According to PET-MAD-S 1.6 (machine-learned potential), Ti2CSn MAX phase has a volume per atom of 15 Å³ per atom.

According to GGA-PBEsol, γ-TiAl (P4/mmm) (-2% uniaxial strain along [100]) (remark: without LO-TO splitting) has a highest-frequency Γ mode without LO–TO splitting of 311 cm-1.

According to GGA-PBEsol, thallium gallium ditelluride (I4/mcm) has a volume per atom of 29 Å³ per atom. In experiments on it, the volume is 30.48 Å³/atom (diffraction).

At the rev-vdW-DF2 level, the titanium tin sulfide TiSn3S8 (Pm) (remark: doubtful) shows a N(E) within ~0.4 eV of E_F of 0.135 states/eV per atom.